Simulation summary

Ag2 Cs2 Te4 Zr1 (space group C222, orthorhombic); HSE06+D3; Heyd–Scuseria–Ernzerhof (HSE06) bulk modulus B 24 GPa; HSE06 shear modulus G 14 GPa; modulus of elasticity (HSE06) 36 GPa; average sound speed v_avg 1.73 km/s; lowest shear modulus over all planes and directions 10.1 GPa
B1 Ge1 Li1 O4 (space group I-4, tetragonal); HSE06; Heyd–Scuseria–Ernzerhof (HSE06) bulk modulus B 97 GPa; HSE06 shear modulus G 65 GPa; modulus of elasticity (HSE06) 160 GPa
β-zinc oxalate; HSE06 (remark: relaxed again to a volume 8% larger than its try's); Heyd–Scuseria–Ernzerhof (HSE06) bulk modulus B 45 GPa; HSE06 shear modulus G 30 GPa; modulus of elasticity (HSE06) 73 GPa
calcite-type aluminum orthoborate; HSE06; Heyd–Scuseria–Ernzerhof (HSE06) bulk modulus B 226 GPa; HSE06 shear modulus G 151 GPa; modulus of elasticity (HSE06) 370 GPa; vs expt.: bulk modulus 207.2 GPa (synchrotron powder XRD in a diamond anvil cell at room temperature)
silver aluminate (AgAlO2) (space group P63/mmc, hexagonal); HSE06; Heyd–Scuseria–Ernzerhof (HSE06) bulk modulus B 170.9 GPa; HSE06 shear modulus G 63 GPa; modulus of elasticity (HSE06) 167 GPa
La2 Pt1 Si3 (space group P6/mmm, hexagonal); HSE06; Heyd–Scuseria–Ernzerhof (HSE06) bulk modulus B 104 GPa; HSE06 shear modulus G 70 GPa; modulus of elasticity (HSE06) 172 GPa
Ag1 F6 Ti1 (space group P-1, triclinic); HSE06 (remark: relaxed again to a b axis 12% longer than its try's); Heyd–Scuseria–Ernzerhof (HSE06) bulk modulus B 11 GPa; HSE06 shear modulus G 13 GPa; modulus of elasticity (HSE06) 27 GPa
nickel ultraphosphate (NiP4O11) (space group P21/c, monoclinic); HSE06; Heyd–Scuseria–Ernzerhof (HSE06) bulk modulus B 34 GPa; HSE06 shear modulus G 31 GPa; modulus of elasticity (HSE06) 71 GPa
Al1 O3 V1 (space group R-3, rhombohedral); HSE06; Heyd–Scuseria–Ernzerhof (HSE06) bulk modulus B 243 GPa; HSE06 shear modulus G 117.3 GPa; modulus of elasticity (HSE06) 303 GPa
Sr3Y4O9 (space group R32); HSE06; Heyd–Scuseria–Ernzerhof (HSE06) bulk modulus B 118 GPa; HSE06 shear modulus G 53 GPa; modulus of elasticity (HSE06) 137 GPa
Cu1 Gd3 O6 (space group P-1, triclinic); HSE06; Heyd–Scuseria–Ernzerhof (HSE06) bulk modulus B 140 GPa; HSE06 shear modulus G 62 GPa; modulus of elasticity (HSE06) 162 GPa
Al1 Ge1 O3 (space group P-31m, trigonal); HSE06; Heyd–Scuseria–Ernzerhof (HSE06) bulk modulus B 148 GPa; HSE06 shear modulus G 78 GPa; modulus of elasticity (HSE06) 200 GPa
ordered MgSe0.8S0.2 (space group Immm, orthorhombic); HSE06; Heyd–Scuseria–Ernzerhof (HSE06) bulk modulus B 68.2 GPa; HSE06 shear modulus G 47 GPa; modulus of elasticity (HSE06) 115 GPa
Y2TeS (space group R3m); HSE06; Heyd–Scuseria–Ernzerhof (HSE06) bulk modulus B 80.5 GPa; HSE06 shear modulus G 50 GPa; modulus of elasticity (HSE06) 125 GPa
rubidium metaarsenite (RbAsO2) (space group Pbcm, orthorhombic); HSE06 (remark: relaxed again to a volume 9% larger than its try's); Heyd–Scuseria–Ernzerhof (HSE06) bulk modulus B 17 GPa; HSE06 shear modulus G 10 GPa; modulus of elasticity (HSE06) 25 GPa
ordered ZnSe0.875S0.125 (space group F-43m, cubic); HSE06; Heyd–Scuseria–Ernzerhof (HSE06) bulk modulus B 64 GPa; HSE06 shear modulus G 30 GPa; modulus of elasticity (HSE06) 77 GPa